Simulation summary

| compound | space group | functional | remark | bulk modulus K [GPa] | observed |
|---|---|---|---|---|---|
| Nb2Ba2O7 | C2/m | PBEsol | - | 53 | - |
| Ca4GeTe5 | I4 | PET-OMAD-S (machine-learned potential) | - | 37 | - |
| Rh5IrW2 | Amm2 | PBEsol | - | 332 | - |
| Ga4Co3Fe | P4/mmm | PBEsol | - | 201 | - |
| Al5Ni4Ti | P4/mmm | PET-OMat-S (machine-learned potential) | - | 145 | - |
| Au5Ba2Sb2As | P-4m2 | PET-OMat-S (machine-learned potential) | - | 57 | - |
| In2PtCa8 | C2/m | PBEsol | - | 30 | - |
| Mo3TaTi2 | P3m1 | PBEsol | - | 208 | - |
| Rb2VSe5 | C2 | MACE-MPA-0 (machine-learned potential) | not the ground state | 13 | - |
| Al3FeTi3Si2 | P-62m | MACE-MPA-0 (machine-learned potential) | - | 140 | - |
| Hg2Cd4SeSTe4 | C222 | PBEsol | - | 46 | - |
| Ni3Pt4Fe2 | C2/m | PET-OMat-S (machine-learned potential) | - | 204 | - |
| Bi3Sr4Li4Sb | I4mm | r2SCAN | - | 33 | - |
| SnC3Si12 | Fmm2 | PET-MAD-S 1.6 (machine-learned potential) | - | 109 | - |
| Zr2CSi | Pmn2_1 | PET-OMat-S (machine-learned potential) | doubtful: it relaxed to a cell whose proportions differ from the given one's by over 8% | 107 | - |
| Ba3Sb2P | P-62m | MACE-MPA-0 (machine-learned potential) | - | 31 | - |
| Cu4ScP2 | R-3m | PBEsol | - | 140 | - |
| ordered In0.25Al0.625Ga0.125P0.75Sb0.25 | Cm | PET-OMAD-S (machine-learned potential) | - | 68 | - |
| CoRhRu | I4mm | PET-OMat-S (machine-learned potential) | - | 216 | - |
| alpha-PbO2-type GeO2 | - | r2SCAN | - | 260 | bulk modulus = 256 GPa (powder, diamond-anvil X-ray diffraction) |
| Ag12SnGeS2O16 | I-4m2 | MACE-MPA-0 (machine-learned potential) | - | 58 | - |
| Sc5SiTe5 | C2/m | MACE-MPA-0 (machine-learned potential) | - | 50 | - |
| Al3Cu3Ni2 | P-62m | PBEsol | - | 152 | - |
| Ba2SH2 | P-3m1 | PBEsol | - | 37 | - |